First-principles data

Task: estimate the rev-vdW-DF2 result for Ru(cymene)(tmm) adsorbed on Ru(0001) precovered with 10.1 H per nm² (1.59 nm² cell, cymene: p-cymene, tmm: trimethylenemethane) (remark: this method missed its lab check on clean surfaces; the search may have missed a lower arrangement of the layer).
Answer: binding energy to the surface (negative if bound) -1.22 eV and change in adsorption energy relative to the clean surface (positive = weaker binding) 0.57 eV

Task: estimate the r²SCAN+rVV10 result for the etch step (*Ge)(*Si)Si(OH)2 + H2O(g) → (*Si)Si(OH)3 + *GeH (H2O breaking the Si-Ge back bond; once the site has reacted with 1 H2O) on Si0.5Ge0.5(100)-(2×1), with one H on each dimer atom (at the Si that starts bonded to O at 1.64, O at 1.65, Si at 2.36 and Ge at 2.40 Å, whose 2.40 Å bond breaks, 1.22 nm² cell) (remark: this method missed its lab check on barriers; one random arrangement of the alloy).
Answer: E_act (adsorbed reactants → TS) 1.11 eV, relative TS energy (separated reactants = 0) 0.60 eV and E_a,rev 1.30 eV

Task: estimate the r²SCAN-D4//ωB97X-D3(BJ) result for gaseous Cu(nacnac)(PH3) (name: (N,N'-dimethyl-2,4-pentanediiminato)(phosphine)copper) (remark: not checked against measurements).
Answer: vertical ionisation energy (VIE) 6.32 eV and IE_ad 6.27 eV

Task: estimate the r²SCAN result for BaZnSn in P63/mmc, no. 194.
Answer: cell parameter a 4.692 angstrom and cell parameter along the c axis 9.985 angstrom
As measured, it has a = 4.699, c = 9.843 Å (diffraction).

Q: What does transition-state theory on rev-vdW-DF2//r²SCAN+rVV10 (no better than guessing on published processes) give for the initial uptake of tricarbonyl(trimethylenemethane)ruthenium after the inhibitor (tert-butyl)(dimethylamino)dimethylsilane (100 Pa; a layer with a one-molecule gap in each cell wherever it stays) on bare TiN(100) vs. a-SiO2, σ(OH) = 4.1 nm⁻² (precursor at 10 Pa) (remark: this method missed its lab check on sticking probabilities; first steps on ideal surfaces, not a film's selectivity; one patch of a glass that a learned potential made; the limits are for a further step that takes 1 s or no time; the reference surface relaxed to a lower form; the slab has a lower form; this approach missed its lab check on selectivity; uptake on SiO2 is rough)?
A: The lower limit of log10 of the uptake rate on TiN(100) over that on SiO2 at 150 °C is 7.8, the lower limit of log10 of the uptake rate on TiN(100) over that on SiO2 at 250 °C is 4.0, the log10(r_TiN(100)/r_SiO2) upper bound (150 °C) is 15.6 and the log10(r_TiN(100)/r_SiO2) upper bound (250 °C) is 14.9.

Task: estimate the harmonic transition-state theory on rev-vdW-DF2 result for transfer of CH2CHCH2 from adsorbed Ir(CH2CHCH2) to the Ir(211) surface, leaving an Ir adatom (remark: this method missed its lab check on barriers).
Answer: log10(k_f/s⁻¹) at 200 °C 1.8, log10(k_f/s⁻¹) at 300 °C 3.7, log10(k_f/s⁻¹) at 400 °C 5.0 and log10 of the reverse rate constant in s⁻¹ at 300 °C, per site at unit coverages 1.8

Task: estimate the transition-state theory on r²SCAN+rVV10 result for one triplet O2 molecule in amorphous SiBCN (hydrogen content 8 at.%, cell composition Si28B24N54C8H10) (at one cell's bottleneck, in a ring of 2 Si, 5 B, 2 C and 5 N atoms, centred 1.31 Å from the nearest atom of the undisturbed glass, closest contact O to H 1.96 Å) (remark: not checked against measurements; the glass is a bond-switching model; the search can miss sites where the gas takes an electron or reacts; for the intact gas, which may also react with the glass; uncertain by an order of magnitude or more; a real film may be far more permeable).
Answer: log_10 of the 200 °C dilute-gas permeability through that cell, expressed in mol s⁻¹ m⁻¹ Pa⁻¹ -30.4 and log_10 of the 400 °C dilute-gas permeability through that cell, expressed in mol s⁻¹ m⁻¹ Pa⁻¹ -25.9

Q: What does r²SCAN + SOC give for MoPt2 in Immm, no. 71 (r2SCAN structure, axes a < b < c) (remark: the lattice has imaginary phonons at 295 K in one or more functionals)?
A: The (ρ₀λ)_a, constant mean free path is 5.22 ×10⁻¹⁶ Ω m², the resistivity–mean free path product for transport along b, constant-λ approximation is 11.6 ×10⁻¹⁶ Ω m², the resistivity–mean free path product for transport along c, constant-λ approximation is 17.6 ×10⁻¹⁶ Ω m² and the ρ·λ (constant-MFP model, with ρ taken as 3/Tr σ) is 8.96 ×10⁻¹⁶ Ω m².

Task: estimate the PBE0-D3(BJ)//ωB97X-D3(BJ) result for the gas-phase protolysis MoCl4 + CH3CH(CH3)OH → Mo(CH3CH(CH3)O)Cl3 + HCl (remark: the same calculation in ωB97M-V missed its lab check on transition metals' reaction enthalpies).
Answer: enthalpy change of the reaction at 298 K 6.6 kJ/mol

Task: estimate the r²SCAN+rVV10//rev-vdW-DF2 result for *CF3C(O)CC(CF3)O → *CF2C(O)CC(CF3)O + *F over Cu(111) (remark: the same calculation in rev-vdW-DF2 missed its lab check).
Answer: activation energy from the adsorbed reactant 0.93 eV

Q: What does B2GP-PLYP-D3(BJ)//ωB97X-D3(BJ) give for H-atom loss on electron ionization of gaseous GaHF (products: GaF⁺ + H + 2 e⁻) (remark: not checked against measurements)?
A: The thermodynamic threshold energy at 0 K is 11.31 eV.

Task: estimate the transition-state theory on RPBE//r²SCAN+rVV10 result for the reaction O-Si(nPr)(OMe)2* + H2O → O-Si(nPr)(OH)(OMe)* + MeOH (co-reactant's ligand exchange; following O-H* + Si(nPr)(OMe)3 → O-Si(nPr)(OMe)2* + MeOH; the grafted Si is bonded to one O of the surface) on OH-terminated amorphous SiO2 (4.1 OH/nm²) (1.45 nm² cell) (remark: r2SCAN+rVV10 missed its lab check on barriers; one patch of a glass that a learned potential made).
Answer: log10 of the reaction rate per free site in s⁻¹ from the gas at 1 Torr and 100 °C -16.9, log10 of the reaction rate per free site in s⁻¹ from the gas at 1 Torr and 200 °C -13.1, log10 of the reaction rate per free site in s⁻¹ from the gas at 1 Torr and 300 °C -10.6 and log10 of the reaction rate per free site in s⁻¹ from the gas at 1 Torr and 400 °C -8.8

Q: What does B2GP-PLYP-D3(BJ)//ωB97X-D3(BJ) give for InCl(OH2) → In(OH2) + Cl (gas phase) (remark: not checked against measurements)?
A: The bond dissociation energy (BDE) at 0 K is 4.62 eV.

Q: What does ωB97M-V//ωB97X-D3(BJ) give for the gas-phase ion-pair formation e⁻ + Mo(MeCp)(CO)2(NO) → Mo(MeCp)(CO)2⁺ + NO⁻ + e⁻ (remark: not checked against measurements; far from the other functionals; a ground state's spin is unsure)?
A: The thermodynamic threshold energy at 0 K is 9.66 eV.

Task: estimate the HSE result for near-interface regular Si–O bond, a-La2O3 on a-SiO2 (2.7 Å into the amorphous SiO2 from interface 1, total charge 0, reaction: Si-O + H2O → Si-OH + H-O) (remark: one path at one site in one model; more than one step, with one saddle converged; not checked against measurements).
Answer: activation energy of the forward reaction 0.06 eV and E_a,rev 1.77 eV

Task: estimate the optB88-vdW//rev-vdW-DF2 result for SiClN(CH3)2 adsorbed on the Ni/Si-terminated NiSi(111) surface (remark: the same calculation in rev-vdW-DF2 missed its lab check; the surface itself rearranges).
Answer: formation energy w.r.t. CH4(g), NH3(g), SiH4(g), HCl(g) and H2(g) -0.91 eV

Q: What does transition-state theory on ωB97M-V//r²SCAN+rVV10 give for the reaction NH2* + PhSH → SPh* + NH3 (PhSH = benzenethiol) on amorphous Si3N4 with 4.3 NH2 and 4.3 NH per nm² (1.16 nm² cell, gas at 10 Pa) (remark: r2SCAN+rVV10 missed its lab check on sticking probabilities; a lower path may exist; its edge-sharing tetrahedra may be unusually reactive; one patch of a glass that a learned potential made; the slab has a lower form)?
A: The log10 of net reaction events per site per second at 150 °C, disregarding competing reactions is -4.7, the log10 of net reaction events per site per second at 250 °C, disregarding competing reactions is -4.0, the log10 of net reaction events per site per second at 350 °C, disregarding competing reactions is -3.5 and the log10 of net reaction events per site per second at 450 °C, disregarding competing reactions is -3.2.

Task: estimate the r²SCAN result for a free-standing (11-20) nanofilm (thickness 0.44 nm) of tantalum(III) nitride in P-6m2, no. 187 (3 atomic layers, 300 K, current along [0001]) (remark: not checked against measurements; magnetic here, unlike the bulk, perhaps spuriously).
Answer: width-normalised ballistic conductance for a chemical potential shift of -0.2 eV 4.36 G₀/nm, width-normalised ballistic conductance for a chemical potential shift of -0.1 eV 4.63 G₀/nm, width-normalised ballistic conductance for a chemical potential shift of +0.1 eV 4.74 G₀/nm and width-normalised ballistic conductance for a chemical potential shift of +0.2 eV 5.03 G₀/nm

Task: estimate the RPBE result for an adsorbed Cu monomer on Co(0001) with a quarter monolayer of Cu alloyed into the top layer (remark: the added element's arrangement is assumed).
Answer: shortest interatomic distance to Co at the top of the lowest hopping barrier 2.33 angstrom, z_TS − z_top(clean) for the lowest-barrier hop 1.82 angstrom, Bader charge at the transition state for the most favourable hop 0.02 e and unsigned Hirshfeld spin moment of the adatom in the transition state for the easiest hop 0.03 Bohr magnetons

Q: What does transition-state theory on rev-vdW-DF2//r²SCAN+rVV10 give for the reaction H2(g) → H* + H* (dissociative adsorption; H goes to the Al rest atom and H to the Al adatom) at an adatom and the nearest rest atom (bare Al and bare Al) on clean AlN(0001)-2×2 with Al adatoms (1.00 nm² cell) (remark: r2SCAN+rVV10 missed its lab check on barriers)?
A: The log10 of the reaction rate per free site (s⁻¹) from the gas phase at 1 Torr and 1100 °C is 4.3, the log10 of the reaction rate per free site (s⁻¹) from the gas phase at 1 Torr and 1350 °C is 4.3 and the log10 of the reaction rate per free site (s⁻¹) from the gas phase at 1 Torr and 1600 °C is 4.3.

Q: What does r²SCAN on r²SCAN+rVV10 geometries give for La on the Al site at the 180° domain boundary on the (21-30) plane in wurtzite AlN (an IDB* with a kink every 2½ cells, whose step moves those kinks, charge 0, one defect per 82 Å² of wall) (remark: not checked against measurements)?
A: The E_b (wall step through the defect, easier direction) is 0.735 eV, the E_a for the wall step through the defect, harder direction is 0.803 eV, the E_a for domain-wall motion past the defect (overall, easy direction) is 1.241 eV, the highest overall energy barrier for domain-wall motion past the defect in the harder direction is 1.280 eV and the clean-wall barrier for an equal wall area is 1.027 eV.

Q: What does B2GP-PLYP-D3(BJ)//ωB97X-D3(BJ) give for the H-loss channel forming CHF2OCH2⁻ in DEA to gaseous CHF2OCH3 (parent molecule: difluoromethyl methyl ether) (remark: not checked against measurements)?
A: The thermodynamic threshold energy at 0 K is 3.46 eV.

Q: What does r²SCAN ΔSCF give for an O atom (neighbours Ga at 1.81 Å (which has 4 O), Zn at 1.99 Å (4 O), Zn at 2.05 Å (4 O), Zn at 2.06 Å (3 O); 2.8 Å from the defect) at an O vacancy holding one H (charge +1; as H on metal; the missing O was bonded to 1 Ga and 2 Zn; nearest metals Ga at 1.9 Å, Zn at 2.1 Å, Zn at 2.2 Å, Zn at 3.0 Å and Ga at 3.0 Å) in a-InGaZnO4 at a low density of 5.24 g/cm³ (remark: not checked against measurements; a learned potential made the glass; includes a lasting rearrangement of the glass; without the cell's charged background, about 0.2 eV higher per unit of positive charge)?
A: The O 1s chemical shift in binding energy, referenced to the average of all O sites in the defect-free film is 0.94 eV.

Q: What does PW6B95-D3(BJ)//ωB97X-D3(BJ) give for the gas-phase reaction WCl5 + cyclo[NHSiH2NHSiH2] → W(cyclo[NSiH2NHSiH2])Cl4 + HCl (second reactant: a molecular model of a silazane ring of two Si; surface modeled: silicon nitride) (remark: not checked against measurements; a structure keeps a stray imaginary mode; strong spin-orbit coupling is left out)?
A: The Δ‡H at 298 K (doublet PES, referenced to separated reactants) is -16.7 kJ/mol.

Task: estimate the r²SCAN+rVV10 result for an unsupported 8-cation-layer Hf0.5Zr0.5O2 (100) slab cleaved from the tetragonal P42/nmc phase (indexed on a 3.6 × 3.6 × 5.2 Å cell, Hf and Zr in alternate planes, 1×2 cell, bare) (remark: not checked against measurements; the film left that phase as it relaxed, and what it became depends on the search; the k-mesh can miss a band edge).
Answer: ionization energy averaged over both surfaces 5.97 eV, electron affinity averaged over both surfaces 1.93 eV and theoretical E_gap (counting any surface states) 4.04 eV

Q: What does r²SCAN+rVV10 give for a zero-bias MIM junction of FE Hf0.5Zr0.5O2(111) (Pca2_1) with Ru(0001) on both sides (6 cation planes thick, ordered alloy, hcp Ru strained to fit the film, abrupt single-domain model, polarization counted from cubic fluorite, polarized from bottom to top, with one added H atom just above cation plane 1 from the bottom (by its place in the cubic fluorite), one per 45 Å², neutral cell, planes counted from the interface that the polarization points away from) (remark: not checked against measurements)?
A: The band shift due to the defect at cation plane 1, relative to E_F is -0.16 eV, the band shift due to the defect at cation plane 2, relative to E_F is -0.27 eV, the band shift due to the defect at cation plane 3, relative to E_F is -0.21 eV, the band shift due to the defect at cation plane 4, relative to E_F is -0.12 eV, the band shift due to the defect at cation plane 5, relative to E_F is -0.06 eV and the band shift due to the defect at cation plane 6, relative to E_F is 0.00 eV.

Task: estimate the ωB97M-V/SMD//B3LYP-D4 result for the cleavage of the Ge–H bond in the germanium cluster model Ge(GeH3)2F–H by HF in aqueous solution (3 further explicit waters, etchant at 1 mol/L, associative path) (remark: this method missed its lab check; ωB97M-V's barriers for Ge and SiGe are far above those from measured etch rates).
Answer: ΔE‡_elec(gas) contribution to ΔG‡ (25 °C) 106.9 kJ/mol, implicit-solvent correction to the activation free energy at 25 °C -26.3 kJ/mol, zero-point correction to the Gibbs free energy barrier at 25 °C -7.0 kJ/mol, thermal enthalpy component of the free energy barrier at 25 °C 2.7 kJ/mol and −TΔS contribution to ΔG‡ at 25 °C 45.9 kJ/mol

Q: What does RPBE give for Cu at the coincidence interface of Ir(111) with Ta-terminated WC-type TaN(0001) (one solute atom per 1.02 nm², matched at 16:13 surface cells, rotated by 13.9°, TaN strained by 2.7% and 2.7%) (remark: the same calculation in r2SCAN missed its lab check; an idealized interface, with no sites tried inside the TaN; the conductor would break within itself first)?
A: The free-surface minus interface segregation energy per solute atom (Rice-Wang, negative = embrittling), with the solute on the TaN fracture surface is -0.58 eV.

Task: estimate the PBEsol ΔSCF on r²SCAN+rVV10 geometries result for a C atom (bonded to 2 H, C and Al; C-C 1.54 Å, C-Al 1.98 Å) of intact adsorbed AlEt3 on hydroxylated m-HfO2(-111) with terminal and bridging OH coverages of 2.3 and 2.3 nm⁻² (coverage 0.76 per nm²) (remark: not checked against measurements; a bond of the surface opens).
Answer: ΔE_B(C 1s) with C bonded to 2 H, C and Al in gas-phase AlEt3 as zero -1.36 eV

Task: estimate the PBEsol + Boltzmann transport with a constant mean free path result for IrSn4 in Ccce (r2SCAN structure, axes c < a < b) (remark: the same calculation in r2SCAN missed its lab check).
Answer: 1/(e·abs(mean R_H)) at 295 K 1.33 ×10²² cm⁻³ and μ_H/λ at 295 K (mean free path λ in nm) 2.49 cm2/V·s

Q: What does DD-PBE0 give for a peroxide O-O bond arising from self-trapping of holes (net charge +2) in amorphous In-Ga-Zn-O with [In]:[Ga]:[Zn] = 1:3:2 (on atoms within a few Å of an O site at the top of the valence band, originally bonded to Ga at 1.91 Å, Zn at 1.94 Å, In at 2.02 Å) (remark: a learned potential made the glass; not checked against measurements, and a related check on crystals missed; one site in one model)?
A: The (2+/0) level's depth below the conduction band minimum is 2.83 eV and the (2+/0) level relative to the valence band maximum is 1.07 eV.

Q: What does LAK on r²SCAN geometries give for an O atom (bonded to 1 In, 2 Ga and 1 Zn at 1.94 to 2.25 Å) in amorphous 3:1:1 indium-gallium-zinc oxide (defect-free, quenched sample 1) (remark: such values missed their lab check; a learned potential made the glass)?
A: The ¹⁷O QCC (C_Q) is 1.47 MHz.